Calculated properties

the study of doping limits (r2SCAN+rVV10, against HSE06's band edges) predicts that CuAl₂₁S₃₂ (copper aluminum sulfide) (space group P4̄m2) has an EF − EV at the p-type doping limit of 0.98 eV, a CBM energy minus n-type Fermi-level pinning energy of 0.63 eV and a minimum of the electron and hole doping limits of 0.63 eV.
r2SCAN predicts that a Zn₃B₂O₆(101̄4) slab (space group R3̄c) (remark: perhaps lowered by a distortion) has a surface energy σ of 0.52 J/m².
HSE06 gives Hg3ZnS4 (space group P-43m) a computed energy gap of 1.04 eV.
HSE06 gives Mg₁₀C₉N₁₈BrCl (space group P3m1) a computed energy gap of 3.33 eV.
r2SCAN gives Hf₃Os₂Au₂ intermetallic (space group I4/mmm) a K0 of 208 GPa.
r2SCAN gives La₂Pt₈As (lanthanum platinum arsenide) (space group Amm2) a volume of 19.0 Å^3/atom.
r2SCAN gives a MoTaSe₂S₂(100) slab (space group P2/c) a workfunction of 5.59 eV.
r2SCAN+rVV10 predicts that B8 BaO has a formation energy per atom of -2.82 eV per atom. As measured, BaO (rock-salt, Fm-3m) has a formation enthalpy of -133.4 kcal/mol (298 K).
r2SCAN predicts that Mo₃₆Se₄₃ (molybdenum selenide) (space group P3) has a G-modulus of 13 GPa and a modulus of elasticity in tension of 36 GPa.
r2SCAN predicts that a (201̄) slab of Zn₁₀PdO₁₂ (zinc palladium oxide) (space group C2/m) has a surface energy σ of 1.08 J/m².
r2SCAN+rVV10 predicts that Ti₂SiTe₆ (space group P3̄1m) has a K0 of 33 GPa.
r2SCAN+rVV10 predicts that NiSc₂RuTe₂ (nickel scandium ruthenium telluride) (space group I4̄2d) has a G-modulus of 61 GPa and a modulus of elasticity in tension of 156 GPa.
r2SCAN predicts that scheelite-type ZrSiO₄ has a volume of 9.9 Å^3/atom. Experiment gives it a volume of 10.09 Å³/atom (diffraction).
r2SCAN+rVV10 gives HfMgGd₂Rb₄O₈ (space group Cmcm) a G-modulus of 49 GPa and a modulus of elasticity in tension of 126 GPa.
r2SCAN gives a (110) slab of SrNi₂P₄ (strontium nickel phosphide) (space group I4/mmm) (nonmagnetic calculation) a surface energy σ of 0.74 J/m².
r2SCAN predicts that ordered Ta₀.₈Nb₀.₂C (space group R3̄m) has a ρ_calc of 13.10 g/cc, a signed distance to the hull of all other phases (positive above) of 36 meV per atom, an atomization energy per atom of 8.28 eV per atom and a DOS(EF) of 0.34 per eV per atom.
HSE06 predicts that Sn3N4 (space group I-43d) has a volume of 14.8 Å^3/atom.
r2SCAN+rVV10 gives Mg₂LiAsI₂ (space group P3̄m1) a formation energy per atom of -1.05 eV per atom.
PBEsol predicts that Ti₅N₄ (titanium nitride) (space group I4/m) has a formation energy per atom of -1.80 eV per atom.
r2SCAN gives Mg₂CoNiIr₂ intermetallic (space group Cmcm) a max. atomic moment of 1.93 Bohr magnetons, a saturation magnetization of 0.00 T, a Fermi-level spin polarization magnitude of 0.00 % and an energetic preference for ferromagnetism over the lowest-lying alternative ordering of -34 meV per magnetic atom.
r2SCAN predicts that Ni₂Cu₂Al₃Si (nickel copper aluminum silicide) (space group Pn3̄m) has a K0 of 164 GPa.
r2SCAN predicts that B₂AsP (space group Pmc2₁) has a volume of 12.6 Å^3/atom.
r2SCAN+rVV10 predicts that CsAu (space group Fm-3m) has a ρ_calc of 6.04 g/cc and an atomization energy per atom of 2.51 eV per atom. Experiment gives CsAu (CsCl type, Pm-3m) a density of 7.065 g/cm³.
r2SCAN+rVV10 gives RuSi (ruthenium silicide) (space group Cmcm) a ρ_calc of 8.25 g/cc, a signed distance to the hull of all other phases (positive above) of 162 meV per atom, an atomization energy per atom of 6.26 eV per atom and a DOS(EF) of 0.20 per eV per atom. Experiment gives RuSi (cubic) a density of 8.246 g/cm³.